Simulation summary

Crystal & Space group & Functional & Incompressibility [GPa] & lab value \\
\hline
BaMn$_2$O(PO$_4$)$_2$ & C2 & r2SCAN+U & 66 & - \\
rocksalt gadolinium bismuthide & - & DFT-r2SCAN & 56 & - \\
cesium silver antimony bromide double perovskite & - & r2SCAN+rVV10 & 29 & - \\
ZnMn2Te4 & Fd-3m & DFT-r2SCAN & 51 & - \\
ScW$_2$Al$_4$ & I4/mmm & DFT-PBEsol & 154 & - \\
3R-molybdenum ditelluride & - & r2SCAN+rVV10 & 39 & MoTe2 (P63/mmc): bulk modulus = 39.41 GPa (powder, synchrotron X-ray diffraction in a diamond anvil cell) \\
Na$_2$ZnIn$_3$ & Cm & DFT-r2SCAN & 31 & - \\
Ag2AlBS4 & I-4 & DFT-r2SCAN & 83 & - \\
Mg$_2$RuGe & P6$_3$/mmc & r2SCAN+rVV10 & 100 & - \\
α-bismuth tantalate & - & DFT-r2SCAN & 105 & - \\
delta-aluminium oxyhydroxide & Pmn2$_1$ & DFT-r2SCAN & 172 & bulk modulus = 152 GPa (powder, static compression) \\
Mn2VO5 & C2/m & r2SCAN+U & 67 & - \\
CuSbAs$_2$ & Pmn2$_1$ & DFT-r2SCAN & 66 & - \\
TbWC$_2$ & Pnma & DFT-r2SCAN & 218 & - \\
ThSiTe & I4/mmm & DFT-r2SCAN & 76 & - \\
B2 LuAu & - & DFT-r2SCAN & 107 & - \\
La$_2$GeS & I4$_1$/amd & DFT-r2SCAN & 67 & - \\
Y$_4$Te$_7$ & C2/m & r2SCAN+rVV10 & 43 & - \\
YNi$_3$ZnAl & P$\bar{6}$2m & DFT-r2SCAN & 134 & - \\
BaMg5Au3 & Cmcm & DFT-r2SCAN & 52 & - \\
Sc$_3$InS$_6$ & C2 & DFT-r2SCAN & 58 & - \\
Mo3Mn3B8 & Pmm2 & DFT-r2SCAN & 266 & - \\
KBO$_2$ (potassium metaborate) & R$\bar{3}$c & DFT-r2SCAN & 38 & - \\
ordered Hf$_{0.25}$Zr$_{0.75}$C & Pm$\bar{3}$m & DFT-r2SCAN & 234 & - \\
Ti$_2$CAs & P6$_3$/mmc & DFT-r2SCAN & 182 & - \\
TiW & Fd-3m & DFT-r2SCAN & 180 & - \\
TaIr5 & P4/mmm & r2SCAN+rVV10 & 367 & - \\
Rb2BaBr4 & I-42d & r2SCAN+rVV10 & 22 & - \\
ordered Mg$_{0.6}$Hg$_{0.4}$Se & C2 & DFT-r2SCAN & 49 & - \\
SrGa$_2$P$_2$ & R$\bar{3}$m & r2SCAN+rVV10 & 69 & - \\
ZnCrP$_2$O$_7$ & P2$_1$/c & r2SCAN+U & 95 & - \\
Ag$_2$Ta$_4$O$_{11}$ & R$\bar{3}$c & DFT-r2SCAN & 187 & - \\